DFT results

Within DFT-PBE, Hf3Zr3TiN7 (hafnium zirconium titanium nitride) (I4mm) is found to have a lattice parameter a of 3.207 Å, a c-axis lattice parameter of 31.66 Å, a mass density of 9.744 g/cm^3 and a mean nearest-neighbour (NN) spacing of 2.227 Å.

Within rigid-ion Morse (force field), ordered Mg0.2Zn0.8O (P63mc) is found to have an elastic-constant Debye temperature TD of 396.8 K.

Within DFT-PBE, perovskite-type ScRh3B is found to have an electronic DOS in a window of about ±0.2 eV centered on the Fermi energy of 0.667 states/eV per atom, a ħω_p (directional average) of 3.667 eV and a direction-averaged resistivity scaling figure of merit (ρ0λ) of 12.03 10⁻¹⁶ Ω m².

B2 PdAl (Pm-3m) (biaxially strained by +0.5% in the (110) plane) was studied in MACE-MPA-0 (machine-learned potential), where its lowest zone-center optical phonon frequency (negative if imaginary) equals 199.3 1/cm.

Within PET-OMat-S (machine-learned potential), BiCoS3 (bismuth cobalt sulfide) (P4mm) (+2% [001] uniaxial strain, lateral dimensions fixed) (remark: doubtful: it relaxed to a cell whose proportions differ from the given one's by over 8%) is found to have an elastic strain energy of 1.417 meV per atom and a longitudinal stress in uniaxial tension (+) or compression (−) of 1.122 GPa.

Within DFT-PBEsol, Heusler Co2NiGe (Fm-3m) is found to have a formation energy of -0.13 eV atom⁻¹.

Within WC, zinc silicon nitride (P3m1) is found to have an electron effective mass of 0.23 m0.

Within DFT-PBE, alpha-quartz silicon dioxide (P3121) (under 5 GPa pressure) (remark: without LO-TO splitting) is found to have a maximum zone-center phonon frequency (no LO-TO splitting) of 1119 1/cm. In the lab, SiO2 (P3221) at ambient pressure shows a highest zone-centre phonon of 1157 cm⁻¹ (1.5 K, infrared reflectivity fit).

Within revPBE, fluorite-type PtSn2 (Fm-3m) (remark: without LO-TO splitting) is found to have a maximum zone-center phonon frequency (no LO-TO splitting) of 139 1/cm.

Ge3 N16 Si6 Zr3 (P1) was studied in SCAN, where its electron effective mass equals 0.52 m0.

the Pd-Ni compound PdNi3 (Cmmm) (biaxially strained by -3.6% in the (100) plane) was studied in DFT-PBE, where its electronic DOS in a window of about ±0.2 eV centered on the Fermi energy equals 1.508 states/eV per atom, its spin polarization around the Fermi energy equals -75.28 % and its largest single-site spin moment (m_max) equals 0.744 μ_B.

Within DFT-PBEsol, Si5GeN8 (Pm) (+1.5% uniaxial strain along [100]) is found to have a lattice parameter a of 7.793 Å, a cell parameter along the b axis of 2.934 Å, a c-axis lattice parameter of 7.693 Å, a mass density of 3.556 g/cm^3, a mean nearest-neighbour (NN) spacing of 1.745 Å and a d_min(N–first shell) of 1.720 Å.